* ZrIr6Al (P4/mmm): BLYP N(E) within ~0.2 eV of E_F 0.861 states/eV per atom
* Hf3InO (Cmcm): PBEsol N(E) within ~0.2 eV of E_F 0.464 states/eV per atom
* Pt2Pb3 (P-3m1): vdW-DF2 volume 29.0 Å^3/atom
* Sc5Ag4Sn (P4/mmm), lattice fixed to that of Sc5Ag4Al: PBEsol (remark: doubtful: the average over energy may be far from the value at the Fermi level itself, and can even change the other way) N(E) within ~0.2 eV of E_F 0.890 states/eV per atom
* BaPbHgO2Cl2 (Cm), lattice fixed to that of BaPbHgO2Br2: HSE06 calculated lowest direct bandgap 4.300 eV
* HfTaTi2O8 (C2/m): r2SCAN lattice parameter a 9.421 Å, unit-cell edge length b 6.171 Å, c-axis length 4.702 Å, density ρ 7.086 g/cm3, mean NN distance 1.994 Å, lattice parameter β (conventional cell) 90.64 °
* Cu4In4Se7S (Imm2): HSE06 calculated electronic band gap 0.78 eV
* Sr2CaMgCl8 (Cmmm), (100)-plane biaxial strain: +2%, cell clamped out of plane: r2SCAN strain-induced change in total energy 4.935 meV per atom, average in-plane stress (σ_xx + σ_yy)/2 (tensile > 0) 1.510 GPa
* Pb3Sb2O8 (C2/m), ε_biax = +3% in the (001) plane: r2SCAN+rVV10 directional harmonic mean hole mass ⟨1/m_h*⟩⁻¹ 1.432 m_0, strain-induced change in total energy 5.966 meV per atom, average in-plane stress (σ_xx + σ_yy)/2 (tensile > 0) 2.105 GPa
* Cs2CrClBr5 (I4mm), ferromagnetically ordered: PBEsol magnetization M 0.23 μB per atom
* Y2Ni2CGe2 (C2/m), at 12 GPa: PBEsol calculated electronic band gap 0.00 eV
* TlYbBr3 (Pm-3m): MACE-MPA-0 (machine-learned potential) (remark: without LO-TO splitting) highest-frequency Γ mode without LO–TO splitting 155 1/cm
* W6CoPtNi4 (Amm2), -4.5% biaxial strain in the (100) plane, other dimensions held: vdW-DF-cx calculated electronic band gap 0.00 eV
* BaTl2Se2O8 (R-3m): r2SCAN calculated lowest direct bandgap 4.552 eV
* Sr2MgS3 (P-3m1): PBEsol directional harmonic mean hole mass ⟨1/m_h*⟩⁻¹ 0.482 m_0, VRH shear modulus G 33.55 GPa, polycrystalline Young's modulus (Hill) 84.76 GPa, elastic stiffness constant C11 97.08 GPa, elastic stiffness constant C12 40.42 GPa
* CoAg2Cu (P4/mmm): BEEF-vdW minimum optical phonon frequency ω_min at the Γ point (imaginary modes negative) 80.17 1/cm
* Sc3In2Ga2N7 (R3m): MACE-MPA-0 (machine-learned potential) formation energy -0.74 eV/atom
* TiNb2Mn3 (P4/mmm): PBEsol formation energy -0.22 eV/atom
* SnSi4 (I-4m2): rev-vdW-DF2 calculated lowest direct bandgap 0.215 eV
* Fe2VCSn (P4/mmm): r2SCAN (remark: not the ground state) formation energy -0.03 eV/atom
* BaNaSeF (P4/nmm): r2SCAN (remark: doubtful) directional harmonic mean hole mass ⟨1/m_h*⟩⁻¹ 1.040 m_0
* Sr2BiSbO6 (R-3): PBEsol volume 14.8 Å^3/atom
* MnIrZn4 (C2/m), uniaxially strained by +1% along [100]: HSE06 N(E) within ~0.4 eV of E_F 0.163 states/eV per atom, maximum local spin moment 4.264 μB
* moganite (SiO2), ε_biax = +0.8% in the (010) plane: PBEsol volume 13.3 Å^3/atom [experiment: unstrained SiO2 (C2/c): volume = 12.67 Å³/atom (298 K, diffraction)]